Calculated properties

Crystal & Space group & Case & Method & Remark & Result & measured \\
\hline
Bi$_3$SbS$_3$ & P2$_1$/m & (100) biaxial strain, ε = +2% & DFT-r2SCAN & - & longest Sb–X distance (X = first-shell neighbor) 3.550 angstrom; perpendicular strain ε$_⊥$ along the (100) normal -1.724 % & - \\
NiPt$_2$Cu$_3$ & Pmmm & - & HSEsol & - & N(E) within ~0.2 eV of E$_F$ 0.325 states/eV per atom; spin polarization around the Fermi energy -30.57 %; largest atomic spin magnetic moment 1.262 μ_B & - \\
rubidium azide & R$\bar{3}$m & - & DFT-PBEsol & doubtful & directionally averaged hole effective mass (harmonic mean) 2.164 m0 & - \\
quaternary Heusler CrFeCoGe & F-43m & -1.6% biaxial strain in the (001) plane & HSE12s & - & net magnetic moment μ 1.45 μB per atom & unstrained CrFeCoGe (F-43m): saturation moment per atom = 0.75 μB (polycrystal, 5 K, M(H) in a PPMS) \\
C$_4$I$_2$F$_6$Te & C2/c & - & r²SCAN+D4 & - & electron effective mass m* 2.58 m0 & - \\
Cu$_2$CrCl$_6$ & R3 & - & rev-vdW-DF2 & doubtful & atomic volume 21.0 Å³ per atom & - \\
MoWIr6Ge8 & #146 & under 8 GPa pressure & DFT-r2SCAN & - & a-axis length 6.908 angstrom; cell length c 17.06 angstrom; ρ 14.23 g cm⁻³; mean nearest-neighbour distance 2.446 angstrom; shortest Ir–neighbor distance in the first coordination shell 2.433 angstrom; longest Ir–X distance (X = first-shell neighbor) 2.496 angstrom & - \\
CAsF5N2OTe2 & P21/c & - & r²SCAN+D3(BJ) & - & electron effective mass m* 2.50 m0 & - \\